Simulation summary

PBEsol predicts that CdZnSiO4 [Pmma] has a mean electron effective mass of 0.22 m_e.
rev-vdW-DF2 predicts that IMoP [P-6m2] (1.5 GPa) has a lattice constant a of 3.373 Å, a lattice constant c of 12.28 Å, a density of 6.966 g/cm³ and a mean distance to the nearest neighbour of 2.615 Å.
PBEsol predicts that Au3BiIn [P2/m] (biaxially strained by -2% in the (001) plane) (remark: doubtful) has an energy relative to the unstrained cell of 3.396 meV/atom.
WC predicts that zinc-blende SZn [F-43m] has a volume of 19.2 Å³/atom. In experiments on it, the volume is 19.84 Å³/atom (diffraction).
r2SCAN+D3(BJ) gives covellite CuS a volume of 16.4 Å³/atom. Experiment gives CuS (P63/mmc) a volume of 16.82 Å³/atom (55 K, diffraction).
r2SCAN gives C15 LuNi2 (+1.6% uniaxial deformation along [001]) a density of states within about 0.2 eV of the Fermi level of 0.620 states/eV per atom.
PET-MAD-S 1.6 (machine-learned potential) gives CdN2Si [R3m] a lowest optical phonon at the zone centre (negative if imaginary) of 126.3 cm⁻¹.
PET-MAD-S 1.6+D3(BJ) (machine-learned potential) predicts that Ba2O6TiZr [Fm-3m] has a volume of 13.6 Å³/atom.
PBEsol gives BaSr2Ru3O9 [Cmmm] a density of states within about 0.4 eV of the Fermi level of 0.624 states/eV per atom, a spin polarisation near the Fermi level of 0.46 % and a largest spin moment on one atom of 1.153 μB.
PBE+U predicts that AsLiO4V [Cmcm] has a largest spin moment on one atom of 2.680 μB.
PBE predicts that RuNbO4 [Cmmm] (-1.2% biaxial strain in the (001) plane) has a density of states within about 0.2 eV of the Fermi level of 0.686 states/eV per atom, a spin polarisation near the Fermi level of -45.61 %, a largest spin moment on one atom of 0.649 μB, an energy relative to the unstrained cell of 3.169 meV/atom and a mean in-plane stress, positive in tension of -1.763 GPa.
LAK predicts that AlCoIrTi [Pmmm] has a net magnetic moment of 0.25 μB/atom.
PET-OMat-S (machine-learned potential) predicts that Y4InN5 [R-3m] has a bulk modulus of 154 GPa.
optB88-vdW gives InGaB2N4 [I-4] (at 10 GPa) a calculated smallest direct gap of 3.070 eV.
LDA predicts that Ni2Cl3Br [C2/m] (+3% biaxial strain in the (001) plane, other dimensions held) (remark: doubtful) has a mean electron effective mass of 1.24 m_e.
r2SCAN gives Ba3O9Sn2Ti [P4/mmm] (biaxially strained by -0.8% in the (100) plane) a volume of 13.6 Å³/atom.
PET-OMAD-S (machine-learned potential) gives cubic BaO3Sn [Pm-3m] a longitudinal speed of sound in a polycrystal of 6.149 km/s, a transverse speed of sound in a polycrystal of 3.627 km/s and an elastic Debye temperature of 495.9 K. When it is measured, the longitudinal speed of sound is 6.37 km/s (at 95% of full density, at room temperature, by ultrasonic pulse-echo, on a polycrystal), the transverse speed of sound is 3333 m/s, or 3.333 km/s (cubic perovskite) and the Debye temperature is 522 K (cubic, ceramic, from elastic constants, about 95% dense, ultrasonic pulse-echo).
PBEsol gives a 2D sheet of S8VZr3 a mean distance to the nearest neighbour of 2.452 Å, a height between the outermost atoms of 2.999 Å, a lattice constant a of 7.060 Å and a mean distance from the Zr site to its 6 nearest neighbours of 2.537 Å.
r2SCAN+rVV10 gives Sn6C5Ge [P3m1] a volume of 17.7 Å³/atom.
MACE-MPA-0 (machine-learned potential) predicts that Rh2O3(II)-type In2O3 (under biaxial strain of +1.5% in the (001) plane, other dimensions fixed) has an energy relative to the unstrained cell of 6.236 meV/atom and a mean in-plane stress, positive in tension of 5.029 GPa.
PET-MAD-S 1.6 (machine-learned potential) predicts that HfP2Zn [R3m] (4 GPa) has a volume of 21.4 Å³/atom.
PBEsol+D3 predicts that LiZnP [F-43m] has a Poisson's ratio (Hill average) of 0.197, a longitudinal speed of sound in a polycrystal of 6.107 km/s, a transverse speed of sound in a polycrystal of 3.751 km/s and an elastic Debye temperature of 501.1 K.
r2SCAN predicts that Co3RhRu2Ta2 [C2/m] has a density of states within about 0.2 eV of the Fermi level of 0.855 states/eV per atom.
PBE gives Hf2N5NbZr2 [I4/mmm] (2.5 GPa) a change in volume of -0.923 %.